Simulation summary

Stillinger-Weber (force field) run on W2MoS6, sheet, +1.6% uniaxial strain in its plane, at right angles to a shortest lattice vector finished: energy relative to the unstrained cell = 2.525 meV/atom, uniaxial stress, positive in tension = 1.779 N/m
PET-OMAD-S (machine-learned potential) run on CdZn4S5 (I-4m2) (remark: without LO-TO splitting) finished: highest zone-center phonon frequency = 328 cm-1
DFT (PBEsol) run on ilmenite-type ZnSnO3, +1% biaxial strain in the (10-10) plane finished: lattice constant c = 14.18 Å, density = 6.657 g/cm³, mean distance to the nearest neighbour = 2.035 Å, shortest distance from O to its first shell of neighbours = 2.022 Å, longest distance from O to its first shell of neighbours = 2.339 Å, strain normal to the (10-10) plane = -0.885 %; vs observed: unstrained ZnSnO3 (R-3): a = 5.284, c = 14.091 Å (powder, X-ray diffraction)
HSE06 hybrid DFT run on Zn2PCl (P3m1), +1.5% biaxial strain in the (0001) plane finished: calculated smallest direct gap = 0.482 eV